Benchmark for C2H3Cl3 (P21/c)

Volume: calculated: r²SCAN+rVV10 14.95 Å³/atom | measured: 15.61 Å³/atom (100 K, diffraction)